Calculated properties

- WS2 in P63/mmc, sheet, 1 layer: PBE+D3(BJ) electron affinity χ 3.8 eV; vs experimental value: WS2 (R3m): electron affinity 3.62 eV (film, 1 layer, inverse photoemission with UPS)
- tetragonal Al3Co in P4/mmm, No. 123, substitutional Au impurity at the Co site, substitution level 1/8: MACE-MPA-0 (machine-learned potential) substitutional energy 0.8 eV
- Mg6Al3BS12 in Pm: PET-MAD-S 1.6 (machine-learned potential) B0 51 GPa
- orthorhombic HfSiO4 in Cmmm, No. 65, (010) slab, 13.1 Å thick: DFT-PBEsol VBM depth below vacuum 7.2 eV